Computed values

Formula & Symmetry & System & Functional & Remark & Bulk modulus [GPa] & experimental value \\
\hline
cobalt metagermanate & R32 & - & DFT-PBEsol & - & 214 & - \\
Zr$_{6}$O$_{2}$N & P$\bar{3}$1m & constrained to the Zr$_{6}$C$_{2}$N lattice & DFT-r2SCAN & - & 136 & - \\
Hf$_{2}$Cu$_{2}$PbSiAs$_{2}$ & P$\bar{4}$m2 & constrained to the Hf$_{2}$Cu$_{2}$GeSiAs$_{2}$ lattice & DFT-PBEsol & - & 174 & - \\
Gd$_{3}$ZrO & P$\bar{4}$m2 & - & MACE-MPA-0 (machine-learned potential) & - & 83 & - \\
RuCo$_{4}$Cu$_{4}$ & I4/mmm & - & SevenNet-l3i5 (machine-learned potential) & - & 228 & - \\
HgCd$_{3}$S$_{3}$Te & P3m1 & - & PET-MAD-S 1.6+D3(BJ) (machine-learned potential) & - & 54 & - \\
Cr7Ni & Im-3m & - & PET-OMat-S (machine-learned potential) & - & 214 & - \\
SrPtSb & P63/mmc & - & DFT-PBEsol & - & 68 & - \\
Pt$_{5}$Se$_{6}$Te$_{4}$ & P$\bar{3}$m1 & - & rVV10 & - & 57 & - \\
ScPd$_{5}$As & P4/mmm & - & MACE-MPA-0 (machine-learned potential) & - & 138 & - \\
TaWIrPt$_{5}$ & Amm2 & - & DFT-r2SCAN & - & 302 & - \\
chalcopyrite AgGaS2 & I-42d & - & DFT (LDA) & - & 78 & bulk modulus = 60 GPa (isothermal, static compression) \\
EuPtAl$_{2}$ & Cmcm & - & PET-OMat-S (machine-learned potential) & - & 69 & - \\
Hf$_{5}$Mn$_{4}$Cu & P4/mmm & - & DFT-r2SCAN & doubtful & 67 & - \\
PtPd$_{2}$Cu & P4/mmm & - & DFT-PBEsol & - & 216 & - \\
Cs$_{2}$GeI$_{4}$ & I4/mmm & - & DFT-PBEsol & - & 14 & - \\
SiSe2 & P-3m1 & - & optB88-vdW & - & 39 & - \\
TiNiSn & F-43m & on the lattice of ZrNiSn & BLYP & - & 68 & unstrained TiNiSn (F-43m): bulk modulus = 124.9 GPa \\
potassium hexahydridosilicate & Fm$\bar{3}$m & - & DFT-r2SCAN & - & 21 & - \\
Pt3Ag5 & Cmmm & - & PET-MAD-S 1.6 (machine-learned potential) & - & 132 & - \\
TiAl$_{4}$ & I4/m & - & DFT-HSE06 & - & 98 & - \\
Pt$_{4}$Ni$_{3}$PdAu$_{4}$In$_{4}$ & I4mm & - & PET-OMat-S (machine-learned potential) & - & 145 & - \\
lutetium monogermanide & Cmcm & - & PET-MAD-S 1.6 (machine-learned potential) & - & 90 & - \\
TlNiInF$_{6}$ & P312 & constrained to the TlNiGaF$_{6}$ lattice & DFT-r2SCAN & - & 62 & - \\